Computed values

| compound | symmetry | case | measured | theory | volume [Å³/atom] |
|---|---|---|---|---|---|
| ordered InP$_{0.375}$Sb$_{0.625}$ | Cm, #8 | ordered, space group Cm, 29% unlike pairs | - | r2SCAN | 31 |
| B2 NiTi | - | - | NiTi (P21/m): volume = 13.64 Å³/atom (diffraction) | vdW-DF-cx | 13 |
| Ta$_8$Co | I4/mmm, #139 | (001) biaxial strain, ε = -1% | - | SevenNet-l3i5 (machine-learned potential) | 17 |
| KNbO3 | Pm-3m | +1% uniaxial strain along [001] | unstrained KNbO3 (P4mm): volume = 12.98 Å³/atom (diffraction) | PET-OMAD-S (machine-learned potential) | 13 |